Calculated properties

optB88-vdW gives a Ga-for-Sn substitution (Ga_Sn) in rhombohedral CdSnAs2 in R-3m (1 out of 7) a mean density of states in a window of roughly ±0.4 eV centred on EF of 0.518 states/eV per atom.

PET-MAD-S 1.6 (machine-learned potential) gives tetragonal KGaF4 in I-4m2 (remark: without LO-TO splitting) an ω_max(Γ) of 626 cm-1.

MACE-MPA-0+D3(BJ) (machine-learned potential) gives the (11-20) surface of In3P2As in P3m1 (4.2 Å film) a specific surface energy of 0.64 J/m².

PBEsol0 predicts that a neutral missing Nb atom (V_Nb) in sulvanite Cu3NbS4 in P-43m (supercell size: 32 atoms) has a calculated widest band gap in the vicinity of the Fermi level of 1.439 eV, a calculated HOMO-LUMO gap of 0.000 eV, a net spin magnetisation per cell of 1 μB and a largest local spin magnetic moment μ_spin of 0.132 μB.

DFT-PBE gives a neutral Be vacancy (site 2 of 3) in Be3Cu in C2/m (24-atom cell, Cu-rich) (remark: doubtful: it includes the strain energy of another functional's geometry) an E_f of 0.58 eV.

DFT (LDA) predicts that the (10-10) surface plane of trigonal Cu2Al3 in P-3m1 (d_slab = 3.6 Å) has a workfunction of 4.55 eV.

DFT-HSE06 predicts that the (010) surface plane of monoclinic PdSeS in P21/c (d_slab = 11.4 Å) has an electron affinity (EA) of 4.73 eV.

As measured, bulk TiOs (B2, Pm-3m) has a band gap of 0 eV (a metal, no gap). DFT-PBE predicts that the (110) surface plane of B2 TiOs in Pm-3m (d_slab = 13.0 Å) has a calculated bandgap energy of 0.00 eV.

DFT-r2SCAN gives a La-for-Y substitution (La_Y) (10-fold site) in hexagonal Y4As2S3 in P-6m2 (1 out of 12) (remark: doubtful: the k-points may have missed a band edge, or a crossing of bands) a calculated widest band gap in the vicinity of the Fermi level of 0.378 eV and a calculated HOMO-LUMO gap of 0.378 eV.

r²SCAN+D4 gives the (101) surface plane of paratellurite (TeO2) (d_slab = 8.1 Å) an electron affinity (EA) of 3.62 eV.

DFT-PBEsol predicts that a neutral Ga-on-Se antisite (Ga_Se) in a sheet of Ga2SeS (supercell size: 32 atoms) has a thickness t measured between outermost atomic centres of 4.864 angstrom, a mean radial displacement of the defect's first coordination shell (positive outward) of 0.144 angstrom and a maximum host-atom displacement of 0.229 angstrom.

SevenNet-0 (machine-learned potential) gives the (001) surface plane of cubic ThB12 in Fm-3m (d_slab = 3.8 Å) a specific surface energy of 2.60 J/m².

Experimentally, Si3N4 (P31c) has an optical gap of 5.6 eV (powder, diffuse reflectance edge). mBJ gives alpha-Si3N4 a calculated widest band gap in the vicinity of the Fermi level of 5.973 eV and a calculated HOMO-LUMO gap of 5.973 eV.

BLYP gives the neutral F self-interstitial (F_i) in rhombohedral CrF3 in R-3c (32-atom supercell, Cr-rich conditions) (remark: doubtful: it includes the strain energy of another functional's geometry) an E_f of 4.32 eV.

DFT (LDA) predicts that a slab model of the (110) surface of FeRh (thickness ≈ 10 Å) has a magnetic moment of 2.08 μB/atom.

DFT-PBEsol predicts that the (110) surface plane of tetragonal Hf4TiN5 in I4/mmm (d_slab = 6.7 Å) has a mean nearest-neighbour distance of 2.147 angstrom, a slab thickness between the outermost nuclei of 4.696 angstrom and a min. internuclear distance of 1.986 angstrom.

AM05 predicts that an Ag-for-Ni substitution (Ag_Ni) in tetragonal YNi2Si2 in I4/mmm (1 out of 10) (remark: doubtful: it includes the strain energy of another functional's geometry) has a substitution energy of 1.53 eV.

DFT-PBEsol predicts that a Sc-for-Ti substitution (Sc_Ti) in C54 TiSi2 in Fddd (1 out of 12) has a mean density of states in a window of roughly ±0.4 eV centred on EF of 0.383 states/eV per atom.

DFT-PBE gives monoclinic Ti2V2GeSi7 in C2 an a of 8.496 angstrom, a cell length b of 8.184 angstrom, a cell length c of 4.726 angstrom and an angle β between the conventional lattice vectors a and c of 90.02 °.

DFT-r2SCAN gives the (11-20) surface plane of trigonal BeCdHgSe3 in P3m1 (d_slab = 8.1 Å) an IP of 5.93 eV.

DFT-PBE predicts that a 2D sheet of monoclinic BiSbSeTe2 in P21/m (3-layer-thick film) has a calculated min. direct gap of 0.437 eV.

vdW-DF-cx predicts that an In-for-Ge substitution (In_Ge) (next to 5 Ge and 5 W) in orthorhombic WGeSi in Amm2 (1 out of 8) (remark: doubtful: it includes the strain energy of another functional's geometry) has a substitution energy of 1.11 eV.

DFT-PBE gives an As-for-Si substitution (As_Si) (4-fold site) in tetragonal ZrCuSi2 in P4/nmm (biaxially strained by -1% in the ordered crystal's own (001) plane, 1 out of 16) a mean density of states in a window of roughly ±0.4 eV centred on EF of 0.302 states/eV per atom.

DFT-PBEsol predicts that the (100) surface plane of orthorhombic NiGe in Pnma (d_slab = 10.8 Å) (remark: doubtful: it includes the strain energy of another functional's geometry) has a specific surface energy of 2.05 J/m².